Calculations on the Ac-Pt-Sn compound AcPt$_2$Sn$_2$ (space group I4/mmm) with r2SCAN yield a cell volume per atom of 23.6 Å³/atom. Calculations on LiAg2I3 (space group Imm2) with r²SCAN+rVV10 yield a cell volume per atom of 33.6 Å³/atom. With r²SCAN+rVV10, we obtain for Rb4CuCl5 (space group C2/m) a cell volume per atom of 34.3 Å³/atom. Experimentally, PbZrS3 (Pnma) has a volume of 23.63 Å³/atom (diffraction). With r2SCAN, we obtain for PbZrS3 (space group Pnma) a cell volume per atom of 24.6 Å³/atom. Calculations on Nb2NiSi2 (space group Cm) with r2SCAN yield a cell volume per atom of 14.5 Å³/atom. Calculations on Y$_2$B$_2$Cl (space group P$\bar{6}$m2) with r2SCAN yield a cell volume per atom of 15.7 Å³/atom. With r²SCAN+rVV10, we obtain for Cs3ScICl5 (space group P21/m) a cell volume per atom of 37.0 Å³/atom. Calculations on the Mg-Pd-Au-In compound MgPdAuIn (space group P4/nmm) with PBE yield a cell volume per atom of 18.1 Å³/atom. Calculations on the titanium nickel germanide TiNiGe (space group Pnma) with r2SCAN yield a cell volume per atom of 13.7 Å³/atom. Calculations on CsAs$_4$O$_6$F (space group P6/mmm) with vdW-DF3-opt2 yield a cell volume per atom of 18.9 Å³/atom. With r2SCAN, we obtain for the V-Ni compound VNi$_5$ (space group C2/m) a cell volume per atom of 10.8 Å³/atom. Calculations on the sodium gold scandium oxide Na$_6$AuSc$_5$O$_{12}$ (space group C2/m) with r2SCAN yield a cell volume per atom of 11.9 Å³/atom. As measured, PbTe (Fm-3m) has a volume of 29.18 Å³/atom (diffraction). With r²SCAN+rVV10, we obtain for rocksalt PbTe (space group Fm$\bar{3}$m) a cell volume per atom of 34.2 Å³/atom. Calculations on Hf$_2$ScAs$_3$Se$_6$ (space group P$\bar{3}$1m) with r2SCAN yield a cell volume per atom of 25.4 Å³/atom. With r2SCAN, we obtain for NaLiF2 (space group R-3m) a cell volume per atom of 10.0 Å³/atom. Calculations on the tantalum tungsten carbide Ta$_3$WC$_4$ (space group Pm$\bar{3}$m) with r2SCAN yield a cell volume per atom of 10.9 Å³/atom.